Calculated properties

According to r2SCAN+rVV10, C26H38N2 (P-1, triclinic) has a nearest-neighbour bond length d(C–H) of 1.08 Å, a NN C–C separation of 1.39 Å and a nearest-neighbour bond length d(C–N) of 1.46 Å.
At the r2SCAN shifted to the HSE06 gap level, Tl2MnScO6 (P1, triclinic) shows a n_∞ of 2.39, a high-frequency relative permittivity of 5.69, a real part of the complex refractive index at 589 nm of 2.43, a long-wavelength refractive-index anisotropy of 0.195, an optical anisotropy Δn (589 nm) of 0.296 and a direct optical absorption onset E_onset at 1 μm⁻¹ of 1.65 eV.
According to r2SCAN + spin-orbit coupling, C9H10N4O4 (P-1, triclinic) has a spin-splitting energy ΔE (VB) of 0.00 meV, a valence-band linear Rashba/Dresselhaus spin-splitting coefficient of 0.00 eV Å, a magnitude of the conduction-band spin splitting of 0.00 meV and a spin-splitting parameter α of the conduction band of 0.00 eV Å.
At the r²SCAN level, Sr2Cu3AlGe4 (P-4m2, tetragonal) shows a DOS at the Fermi level of 0.30 per eV per atom.
At the r²SCAN level, Sc3AuC (P-6) shows a V/N of 17.4 Å^3/atom.
At the r2SCAN+U level, CuPtTaO6 (P42nm) shows an on-site magnetic moment m_Cu of 0.88 Bohr magnetons and an on-site magnetic moment m_Pt of 0.19 Bohr magnetons.
At the r²SCAN level, BaAg2ZnIn (Imm2, orthorhombic) shows a mean Bader atomic volume of barium of 27.7 Å³, a mean Bader atomic volume of silver of 25.2 Å³, a mean Bader atomic volume of zinc of 20.4 Å³ and a mean Bader atomic volume of indium of 26.1 Å³.
According to r2SCAN+rVV10, orthorhombic europous iodide (Pbca, orthorhombic) has a ΔE_f of -1.85 eV atom⁻¹. When EuI2 (P21/c) is measured, the formation enthalpy is -574.6 kJ/mol, or -1.985 eV/atom (298 K, Knudsen effusion).
At the r²SCAN level, Ni8BAs2 (C2/m, monoclinic) shows an ε″ (interband, 0.5 eV) of 57, an ε″ (interband, 0.75 eV) of 49, an ε″ (interband, 1 eV) of 40, an ε″ (interband, 1.25 eV) of 30, an ε″ (interband, 1.5 eV) of 26 and an ε″ (interband, 2 eV) of 18.
At the r²SCAN level, MgPdZnIn (Pmmm) shows a partial DOS of Pd 4d states at E_F per eV and Pd atom of 0.19, a partial DOS of Zn 3d states at E_F per eV and Zn atom of 0.007, a partial DOS of In 5s states at E_F per eV and In atom of 0.12 and a partial DOS of In 5p states at E_F per eV and In atom of 0.39.
According to r2SCAN+rVV10, Tl3Bi2InSe6 (C2/m) has a nearest-neighbour bond length d(In–Se) of 2.78 Å, a nearest-neighbour bond length d(Bi–Se) of 2.94 Å and a nearest-neighbour bond length d(Tl–Se) of 3.22 Å.
At the r2SCAN+rVV10 level, La6SnSe3S2 (C2/m, monoclinic) shows a calculated energy gap of 0.00 eV.